With PET-OMAD-S (machine-learned potential), we obtain for monoclinic K₂CdBr₂Cl₂ [C2/m] (-2.25% biaxial strain in (001), no Poisson relaxation) (remark: without LO-TO splitting) a highest phonon wavenumber at q = 0 (without LO–TO splitting) of 232 cm-1.

With DFT-HSE06, we obtain for β-Si₃N₄ ([0001]–[11̄00] shear strain: +3.38%) a calculated minimum vertical band gap of 6.027 eV. Measurements on unstrained Si3N4 (c (cubic), Fd-3m) find a band gap of 4.8 eV.

With DFT (LDA), we obtain for Ti3ReCo2 [P4/mmm] a mean atomic volume of 13.1 Å^3/atom.

Calculations on orthorhombic TaVGa [Imma] with MACE-MPA-0 (machine-learned potential) yield a mean atomic volume of 15.3 Å^3/atom.

With DD-RSH-CAM, we obtain for monoclinic AgBi₂PO₆ [P2/m] a calculated band gap of 1.49 eV.

Calculations on monoclinic FeC₂N₂S₂ [C2/m] with r²SCAN+rVV10 (remark: not the ground state) yield a maximum site-projected spin moment of 3.392 Bohr magnetons. Experimentally, it has an ordered moment of 4.95 μB (for Fe, 10 K, neutron powder diffraction).

With TASK, we obtain for zinc blende CdS [F4̄3m] a calculated minimum vertical band gap of 2.613 eV. As measured, CdS (F-43m) has a band gap of 2.41 eV (cubic).

Calculations on trigonal CsTlTe [P3m1] with DFT (LDA) yield a calculated band gap of 1.46 eV.

Calculations on trigonal SrNi₂Sb₂ [P3̄m1] with PET-OMat-S (machine-learned potential) (remark: without LO-TO splitting) yield a highest phonon wavenumber at q = 0 (without LO–TO splitting) of 225 cm-1.

With DFT-HSE06, we obtain for AuCu2Zn [P4/mmm] a mean atomic volume of 14.0 Å^3/atom.

With DFT-r2SCAN, we obtain for PtCd5 [Cmmm] (on the lattice of PtAu5) a calculated band gap of 0.00 eV.

With PET-OMat-S (machine-learned potential), we obtain for hexagonal YCu₂Al₃ [P6/mmm] a c44 of 74.27 GPa, a polycrystalline Poisson's ratio ν (Hill average) of 0.223, a longitudinal sound velocity vl (polycrystalline) of 6.050 km/s, a transverse wave speed cT in a polycrystalline solid of 3.610 km/s and an elastic-constant Debye temperature TD of 464.8 K.